First-principles data

crystal; space group; system; method; remark; result; observed
Ta3NbW2Ag2; Pmm2; at 3 GPa; DFT (r2SCAN); -; "lattice constant a 3.278 angstrom; unit-cell edge length b 6.555 angstrom; lattice parameter c 6.350 angstrom; ρ 14.84 g cm⁻³; nearest-neighbor distance averaged over all atoms 2.777 angstrom"; -
orthorhombic MgCoGaO4; Imma; -; MACE-MPA-0 (machine-learned potential); -; B0 125 GPa; -
cubic Fe2MnPd; Fm-3m; -; DFT (r2SCAN); -; E_form 0.10 eV atom⁻¹; -
tetragonal Zr4CrMn3; P4/mmm; -; rMS-RPBEl; -; "electronic density of states near the Fermi level (within about 0.2 eV) 1.006 states/eV per atom; spin polarisation in the vicinity of the Fermi level -67.94 %; maximum site-projected spin moment 2.323 μB"; -
Sr2AlTaO6; P4/mmm; started as P4/mmm (form 1); RPA@r2SCAN; -; E_form -3.35 eV atom⁻¹; -
monoclinic W4Pd5Pt3; C2; -; EAM (force field); -; lowest zone-centre optic mode frequency (negative when imaginary) 51.63 cm-1; -
triclinic C6H6N2O2Te; P-1; pressure: 1 GPa; r2SCAN+D4+SOC; -; mean atomic volume 10.7 Å^3/atom; -
monoclinic Tl4Sb3PS4; Cm; -; PET-OMat-S (machine-learned potential); without LO-TO splitting; highest-frequency Γ mode without LO–TO splitting 329 cm-1; -
monoclinic SbSe2; C2/m; +3% equibiaxial strain in (001); r2SCAN50; -; theoretical band-gap energy 3.41 eV; -
orthorhombic Cu2TiS2Te; Imm2; -; mBEEF; doubtful; electron effective mass m* 2.87 m_e; -
hexagonal TaRu2; P6422; pressure: 6 GPa; DFT (r2SCAN); -; theoretical band-gap energy 0.00 eV; -
tetragonal MoMn3Pd12; P4/mmm; -; DFT (r2SCAN); -; "electronic density of states near the Fermi level (within about 0.4 eV) 0.707 states/eV per atom; spin polarisation in the vicinity of the Fermi level -0.96 %; maximum site-projected spin moment 4.188 μB"; -
orthorhombic SrCu2O3; Cmmm; under +2.4% shear between [001] and [010]; vdW-DF; -; electronic density of states near the Fermi level (within about 0.2 eV) 0.315 states/eV per atom; -
trigonal Mg2SiO4 (magnesium orthosilicate); P-3m1; -; TPSSh; -; theoretical band-gap energy 6.01 eV; Mg2SiO4 (forsterite, Pnma): band gap 8.7 eV (300 K, normal-incidence specular reflectance)
tetragonal KCoF3 (potassium cobalt fluoride); P4/mmm; +0.75% [001] uniaxial strain; DFT (LDA); -; "electronic density of states near the Fermi level (within about 0.4 eV) 0.712 states/eV per atom; maximum site-projected spin moment 2.572 μB"; unstrained KCoF3 (P4/mmm): ordered moment 3.33 μB (powder, for Co, neutron diffraction)
orthorhombic TaNbW6; Amm2; -; PET-OMAD-S (machine-learned potential); -; mean atomic volume 16.1 Å^3/atom; -